crystal  space group  case  functional  remark  highest zone-center phonon frequency [cm-1]  experiment
FePdCu2  P4mm  +2% uniaxial strain along [100]  MACE-MPA-0 (machine-learned potential)  without LO-TO splitting  226  -
Ba2ZnO2I2  C2/m  -  DFT-PBEsol  without LO-TO splitting  646  -
AlBN2  Pmc2_1  at 4 GPa  DFT-PBEsol  without LO-TO splitting  1022  -
tungstic oxide  Pm-3m  -  PBEsol+SOC  without LO-TO splitting  574  -
CeSnO4  P4/mmm  -1.5% biaxial strain in the (001) plane  rVV10+U+SOC  without LO-TO splitting  592  -
ordered In0.25Al0.75As  P3m1  -  GFN1-xTB (tight binding)  without LO-TO splitting  365  -
Ti5MoCN5  P3m1  -  DFT-PBEsol  without LO-TO splitting  677  -
TaRuP  F-43m  -  DFT-PBEsol  without LO-TO splitting  289  -
RbIF2  P6_3/mmc  -  PBEsol+D3(BJ)  without LO-TO splitting  479  -
CsInBr2  R-3m  +2.25% biaxial strain in the (0001) plane, other dimensions held  DFT-PBEsol  without LO-TO splitting  82  -
germanium(IV) selenide  R-3m  on the lattice of PtSe2  r2SCAN+rVV10  without LO-TO splitting  278  -
Mg4Bi2AsPO12  Amm2  at 1.5 GPa  DFT-r2SCAN  without LO-TO splitting  1116  -
La2PtCu  Amm2  -  DFT-r2SCAN  without LO-TO splitting  128  -
cubic magnesium dioxide  -  +3% uniaxial strain along [001], other dimensions held  DFT-HSE06  without LO-TO splitting  966  -
BaGaAlSe4  P4/nbm  -  DFT-HSE06  without LO-TO splitting  402  -
BaCa2Sb2  P-3m1  -  PET-MAD-S 1.6+D3(BJ) (machine-learned potential)  without LO-TO splitting  191  -
Cr2AlB  P63/mmc  +0.8% uniaxial strain along [11-20]  DFT-HSE06  without LO-TO splitting  753  -
alpha-nitrogen (N)  -  -  vdW-DF-cx  without LO-TO splitting  2259  highest zone-centre phonon = 2328 cm⁻¹ (Raman)
tantalum monosulfide  I4_1md  -  HSE03  without LO-TO splitting  393  -
VTaNbIr  F-43m  on the lattice of TiTaNbIr  PET-OMAD-S (machine-learned potential)  without LO-TO splitting  230  -
magnesium boronitride  P4/mmm  -  PET-OMAD-S (machine-learned potential)  without LO-TO splitting  1739  -
CrSnO2  P63/mmc  -  DFT-HSE06  without LO-TO splitting  607  -
LaRh2GeP  I4mm  -  PET-OMAD-S (machine-learned potential)  without LO-TO splitting  301  -
InGa6P7  Imm2  +2.4% biaxial strain in the (001) plane  DFT-PBEsol  without LO-TO splitting  367  -